Calculated properties

* Pd7IrCo2 (space group P4/mmm): r2SCAN lead of parallel spins over the best other order 16 meV per magnetic atom
* Ba3Tb4O9 (space group R32): r2SCAN density 7.15 g/cm³, energy above competing phases 26 meV/atom
* Sc3Ti3BTe2 (space group P-62m): r2SCAN volume 18.8 Å³ per atom
* Zn3CdMgO5 (space group Pna21): HSE06 calculated band gap 2.50 eV
* InHgK3S4 (space group P212121): HSE06 calculated band gap 2.84 eV
* LiMg7GeV15O32 (space group Cm): r2SCAN+U magnetic moment 0.00 μB per atom
* NiBaO2 (space group Cmcm), (010) facet: RPBE (remark: relaxed again to a volume 8% larger than its try's) adsorption energy of H by RPBE -0.06 eV
* Pd5Ni6Ge6 (space group Cmm2): r2SCAN magnetic moment 0.00 μB per atom
* Be2TeSe (space group Pna21): HSE06 calculated band gap 3.43 eV
* Ga2Rh2Ca (space group I4/mmm), (105) facet: r2SCAN surface energy 1.30 J/m²
* Ag2HfO3 (space group P63/mcm): r2SCAN magnetic moment 0.00 μB per atom
* CdMg2F6 (space group Pbcn), ion: Mn2+: a hybrid's calculation of manganese's light (HSE06 ΔSCF on r2SCAN+U's structure, scaled to measurement) energy of Mn²⁺'s emission 2.26 eV
* CuCrO4 (space group Cmcm): r2SCAN+U calculated band gap 0.70 eV
* MgSrTe2 (space group R-3m): r2SCAN+rVV10 shear modulus 24 GPa, Young's modulus 61 GPa
* NH4Rb4Mn2Cl9 (space group I-4m2): r2SCAN+rVV10 formation energy -1.64 eV per atom
* Ti5Ba6OS15 (space group C2221), (011) facet: r2SCAN surface energy 0.49 J/m²